PBE predicts that FeAg12Cd3 (space group Pmm2) has a lattice constant a of 4.830 Å, a lattice constant b of 11.88 Å and a lattice constant c of 5.043 Å.
PBE predicts that NbW3CN3 (space group Cm) has a formation energy of -0.43 eV per atom.
rev-vdW-DF2 gives Sc2SeTe2 (space group R-3m) a formation energy of -1.36 eV per atom.
Measurements on unstrained NaInS2 (R-3m) find a volume of 20.76 Å³/atom (diffraction). LDA gives NaInS2 (space group R-3m) (biaxial ε_∥ = +2%, (0001) plane) a volume of 20.4 Å³ per atom.
PBEsol gives HfTi3O8 (space group C222) (biaxial ε_∥ = -1%, (001) plane) an energy relative to the unstrained cell of 1.717 meV/atom and a mean in-plane stress, positive in tension of -2.084 GPa.
MACE-MPA-0 (machine-learned potential) predicts that V3C2 (space group Pnma) has a volume of 9.7 Å³ per atom.
RPBE gives rock-salt InN (space group Fm-3m) (+1.5% biaxial strain in the (001) plane, other dimensions held) a lowest optical phonon at the zone centre (negative if imaginary) of 181.1 cm⁻¹.
PET-OMat-S (machine-learned potential) predicts that WMoB (space group P3m1) has a shear modulus (Hill average) of 123.8 GPa, a Young's modulus (Hill average) of 320.7 GPa, an elastic constant C11 of 428.2 GPa, an elastic constant C12 of 156.4 GPa, an elastic constant C13 of 183.4 GPa and an elastic constant C33 of 448.4 GPa.
PET-OMat-S (machine-learned potential) gives Ca2Ag3Ga3 (space group Pm) a formation energy of -0.30 eV per atom.
SevenNet-l3i5 (machine-learned potential) predicts that Al6PAs5 (space group P3m1) has a formation energy of -0.53 eV per atom.
PBEsol predicts that AgBi (space group Fm-3m) has a density of 10.58 g/cm³, a mean distance to the nearest neighbour of 2.918 Å, a lattice constant a of 5.837 Å and a mean distance from the Ag site to its 6 nearest neighbours of 2.918 Å.
PET-MAD-S 1.6 (machine-learned potential) gives LaZnSn (space group Ima2) (-1.6% [010] uniaxial strain) an energy relative to the unstrained cell of 1.718 meV/atom and a uniaxial stress, positive in tension of -1.310 GPa.
PBE predicts that NbMoCo6 (space group P-6m2) (remark: doubtful) has a magnetic moment of 0.27 μB per atom.
PBE0@PBE gives a two-dimensional crystal of Bi2Te2Se (biaxially strained in plane by +0.8%) a theoretical band gap of 1.88 eV.
r2SCAN gives AgTe2Se (space group I4/mmm) (-3% [001] uniaxial strain) (remark: doubtful) an energy relative to the unstrained cell of 5.379 meV/atom.
WC predicts that CGeSi4 (space group Imm2) has a density of states within about 0.2 eV of the Fermi level of 0.071 states/eV per atom.